First-principles data

DFT (PBEsol) predicts that corundum-type Mn₂O₃ (remark: not the ground state) has a net magnetic moment of 1.24 μB per atom.
r2SCAN meta-GGA gives NaLiMn2O4 (P2) (-3% uniaxial strain along [001]) a largest spin moment on one atom of 3.561 μB.
PET-MAD-S 1.6 (machine-learned potential) gives GePbSi₁₄ (#111) a volume of 21.3 Å³ per atom.
PET-OMAD-S (machine-learned potential) predicts that AsCdIZn (#160) (-2% equibiaxial strain in (0001)) (remark: without LO-TO splitting) has a highest zone-center phonon frequency of 261 cm⁻¹.
RPBE gives AgBr₄CuRb (#131) (+1% equibiaxial strain in (100)) a volume of 37.8 Å³ per atom.
r2SCAN meta-GGA predicts that MnFeSe2 (P-4m2) has a density of states within about 0.2 eV of the Fermi level of 0.421 states/eV per atom, a mean Fermi velocity of 4.027 10⁵ m/s, a spin polarisation near the Fermi level of 12.51 % and a largest spin moment on one atom of 2.542 μB.
DFT (PBEsol) predicts that BGaP₂ (#115) has a lowest optical phonon at the zone centre (negative if imaginary) of 162.5 cm⁻¹.
MACE-MPA-0 (machine-learned potential) gives Cu2MgHfSe4 (P-3m1) an elastic constant C44 of 2.89 GPa and a Poisson's ratio (Hill average) of 0.405.
rev-vdW-DF2 gives Ge₃SSe₅ (#156) a formation energy of -0.15 eV per atom.
DFT-LDA predicts that La₂O₃ (#164) (+1.2% equibiaxial strain in (101̄0)) has a volume of 15.7 Å³ per atom. Experimentally, unstrained La2O3 (Ia-3) has a volume of 18.62 Å³/atom (diffraction).
rev-vdW-DF2 gives AlB₂GaP₄ (#25) a formation energy of 0.30 eV per atom.
DFT-LDA predicts that ZrNb2CN2 (Immm) has a volume of 11.0 Å³ per atom.